HSE06 hybrid DFT gives RbAsTe₂ (R3m) a calculated energy gap of 1.13 eV.
HISS predicts that cobalt tin silicide (CoSnSi) (P2₁/m) has a calculated energy gap of 0.00 eV.
r2SCAN meta-GGA predicts that ordered GaP₀.₄As₀.₆ (I4̄m2) (keeping the In₅P₂As₃ lattice) has a calculated energy gap of 0.00 eV. Measurements on unstrained GaP0.4As0.6 (alloy, F-43m) find a band gap of 1.91 eV (300 K).
r²SCAN+D3(BJ)-ATM predicts that NaLuSb₂O₆ (R3) (keeping the NaLuBi₂O₆ lattice) has a calculated energy gap of 1.99 eV.